Calculated properties

Task: estimate the AM05 result for In<sub>2</sub>Cu<sub>3</sub>Sn<sub>2</sub> in C2/m, #12 (remark: doubtful).
Answer: formation energy 0.17 eV/atom

Q: What does PBE+D3(BJ) give for Nb<sub>3</sub>VSe<sub>4</sub>Te<sub>4</sub> in P3m1, #156 ((10-10) plane strained biaxially by +1%)?
A: The largest spin moment on one atom is 0.781 μB, the energy relative to the unstrained cell is 1.132 meV/atom and the mean in-plane stress, positive in tension is 0.918 GPa.

Task: estimate the DFT-PBEsol result for orthorhombic perovskite TiFeO<sub>3</sub> ((100) plane strained biaxially by +1%) (remark: not the ground state).
Answer: net magnetic moment 0.80 μB/atom

Q: What does PBE0 give for tungsten(IV) sulfide in P6<sub>3</sub>/mmc, #194 (uniaxially strained by +1% along [11-20]) (remark: doubtful: it includes the strain energy of another functional's geometry)?
A: The energy relative to the unstrained cell is 1.887 meV/atom.

Task: estimate the DFT-PBE result for open-framework elemental silicon (Si24).
Answer: shear modulus (Hill average) 47.24 GPa, Young's modulus (Hill average) 117.7 GPa, energy relative to the lonsdaleite structure 79.16 meV/atom, Poisson's ratio (Hill average) 0.246 and Vickers hardness (empirical estimate) 7.134 GPa
Experiment gives Si (Fd-3m) a shear modulus of 66.7 GPa (298 K, Voigt-Reuss-Hill average) and a Poisson's ratio of 0.223 (isotropic average of measured elastic constants). Experiment gives Si (cubic, Fd-3m) a Knoop hardness of 1150 kgf/mm², or 11.28 GPa (298 K). Experiment gives Si (phase not stated) a Young's modulus of 165 GPa (melt-infiltrated phase in SiC/SiC composite matrix, nanoindentation).

Q: What does revTPSS give for WGeSi in Cm, #8 (remark: doubtful: it includes the strain energy of another functional's geometry)?
A: The formation energy is -0.28 eV/atom.

Task: estimate the DFT-PBE result for Sc<sub>5</sub>In<sub>2</sub>N<sub>7</sub> in I4/mmm, #139 ((110) plane strained biaxially by -2%).
Answer: energy relative to the unstrained cell 12.01 meV/atom and mean in-plane stress, positive in tension -8.228 GPa

Task: estimate the DFT-PBE result for Sc<sub>6</sub>InAlN<sub>8</sub> in Pmmm, #47 (uniaxially strained by -0.75% along [100]).
Answer: hole mass (harmonic mean over directions) 0.377 m_e, energy relative to the unstrained cell 0.765 meV/atom and uniaxial stress, positive in tension -2.759 GPa

Q: What does AM05 give for Au<sub>3</sub>CdSn in P3m1, #156?
A: The theoretical band gap is 0.00 eV.

Q: What does PBEsol0 give for sphalerite-type cadmium(II) selenide ((111) plane strained biaxially by -0.75%)?
A: The theoretical smallest direct gap is 1.791 eV.
Experimentally, unstrained CdSe (zincblende, F-43m) has a band gap of 1.7 eV (300 K).

Q: What does DFT-PBEsol give for TlVO3 in Pbcm?
A: The theoretical smallest direct gap is 2.787 eV.

Q: What does PET-OMat-S (machine-learned potential) give for ordered Hf<sub>0.5</sub>Zr<sub>0.5</sub>O<sub>2</sub> in P-4m2, #115 (pressurized to 3 GPa) (remark: without LO-TO splitting)?
A: The highest zone-center phonon frequency is 650 cm-1.

Q: What does DFT-r2SCAN give for MgZnSn2O6 in R3?
A: The hole mass (harmonic mean over directions) is 2.080 m_e.

Q: What does PBE+rVV10L give for MoVS2Se2 in P-6m2 (+1.5% biaxial strain in the (0001) plane)?
A: The density of states within about 0.2 eV of the Fermi level is 0.408 states/eV per atom, the spin polarisation near the Fermi level is -53.41 % and the largest spin moment on one atom is 0.673 μB.

Task: estimate the PET-MAD-S 1.6 (machine-learned potential) result for ScNaF<sub>4</sub> in R-3m, #166 (uniaxially strained by +0.8% along [0001]).
Answer: energy relative to the unstrained cell 0.192 meV/atom and uniaxial stress, positive in tension 0.625 GPa

Task: estimate the PET-OMat-S (machine-learned potential) result for ordered Nb<sub>0.8</sub>Ta<sub>0.2</sub>N in R-3m, #166.
Answer: bulk modulus 274 GPa